Co2AgAl3 [Cm] | SevenNet-0 (machine-learned potential) (remark: without LO-TO splitting) | highest zone-center phonon frequency 379 cm-1
AgInTe2 (silver indium telluride) [No. 115], at a pressure of 1 GPa | PBE | lattice constant a 4.567 Å | lattice constant c 6.548 Å | density 5.810 g/cm³ | mean distance to the nearest neighbour 2.792 Å; vs measured: AgInTe2 (chalcopyrite, I-42d) at ambient pressure: density = 6.05 g/cm³ (298 K)
Ag2Al2Se3Te [C2] | PBE | mean electron effective mass 0.12 m_e
hafnium zirconium tungsten carbide (HfZrWC) [No. 187] | TPSS | density of states within about 0.2 eV of the Fermi level 0.888 states/eV per atom
yttrium aluminum phosphide (Y2AlP3) [No. 187] | PET-OMAD-S (machine-learned potential) | formation energy -1.0 eV/atom
SnSiO4 [No. 5], keeping the GeSiO4 lattice | SevenNet-l3i5 (machine-learned potential) | lowest optical phonon at the zone centre (negative if imaginary) 36.22 cm⁻¹
TiO2 (titanium dioxide) [No. 136], keeping the SnO2 lattice | PBE | elastic constant C33 222.3 GPa | elastic constant C44 75.68 GPa | Poisson's ratio (Hill average) 0.158 | longitudinal speed of sound in a polycrystal 6.792 km/s | transverse speed of sound in a polycrystal 4.329 km/s | elastic Debye temperature 608.5 K; vs measured: unstrained TiO2 (P42/mnm): C33 = 480 GPa; unstrained TiO2 (rutile, P42/mnm): C44 = 125 GPa (single crystal, 293 K), Poisson's ratio = 0.278 (single crystal, 298 K, Hill average from single-crystal constants, ultrasonic pulse), longitudinal speed of sound = 9.26 km/s (polycrystal, Hill average from single-crystal data), transverse speed of sound = 5.15 km/s (polycrystal), Debye temperature = 784.4 K (298 K, from elastic constants, Hill average of single-crystal elastic constants, ultrasonic pulse)
Fe2PtNi5 intermetallic [No. 47], -1% equibiaxial strain in (001) | PBE | volume 12 Å³/atom
TaMo [Cmmm] | PBEsol | density of states within about 0.4 eV of the Fermi level 0.751 states/eV per atom
GeInSbTe4 [No. 119] | PET-OMat-S (machine-learned potential) | lowest optical phonon at the zone centre (negative if imaginary) -115.1 cm⁻¹
AlBSb2, sheet | PBEsol | mean distance to the nearest neighbour 2.256 Å | height between the outermost atoms 0.000 Å | lattice constant a 3.989 Å | lattice constant b 7.187 Å | mean distance from the Sb site to its first shell of neighbours 2.201 Å
yttrium scandium indium nitride (YSc2In2N5) [No. 44], -2% equibiaxial strain in (001) | r2SCAN | mean electron effective mass 0.32 m_e
18R-ZnS [R3m], +1% uniaxial strain along [0001] | PBEsol | mean electron effective mass 0.17 m_e; vs measured: unstrained ZnS (phase not stated): electron mass = 0.27 m_e
ScSbGe2Te2 [No. 99], +1% equibiaxial strain in (001) | PET-MAD-S 1.6 (machine-learned potential) | energy relative to the unstrained cell 0.967 meV/atom | mean in-plane stress, positive in tension 0.620 GPa
Ni3Ru intermetallic [No. 166] | PBEsol | density of states within about 0.2 eV of the Fermi level 1.726 states/eV per atom | mean Fermi velocity 2.318 10⁵ m/s | spin polarisation near the Fermi level -34.22 % | largest spin moment on one atom 0.515 μB
Re3MoO12 [Im-3m] | PBEsol | bulk modulus 253 GPa
vanadium hafnium niobium carbide (VHf2NbC4) [No. 47], -2% equibiaxial strain in (001) | r2SCAN (remark: doubtful) | energy relative to the unstrained cell 17.86 meV/atom
H2CdSiO4 [No. 6] | GW (G0W0 from PBEsol) | theoretical smallest direct gap 4.561 eV
PtCo2Ni intermetallic [No. 123] | MACE-MPA-0 (machine-learned potential) | bulk modulus 215 GPa
titanium chromium aluminum carbide (TiCr3Al2C2) [No. 156], +1.2% [11-20] uniaxial strain | PBEsol | lattice constant a 2.869 Å | lattice constant c 12.78 Å | density 5.100 g/cm³ | mean distance to the nearest neighbour 2.133 Å | shortest distance from Al to its first shell of neighbours 2.636 Å | longest distance from Al to its first shell of neighbours 2.899 Å
ZrGe2SiO8 [No. 10] | r2SCAN | energy relative to the Pmmm order -25.56 meV/atom
lanthanum palladium silicide (LaPd2Si3) [No. 191] | PET-OMat-S (machine-learned potential) | formation energy -0.6 eV/atom
GeSn2N4 [No. 11], +1.5% [001] uniaxial strain | r2SCAN | theoretical band gap 0.9 eV
Bi3SbTe6, 2D sheet, biaxially strained in plane by +1.2% | HSE06 | electron affinity 4.4 eV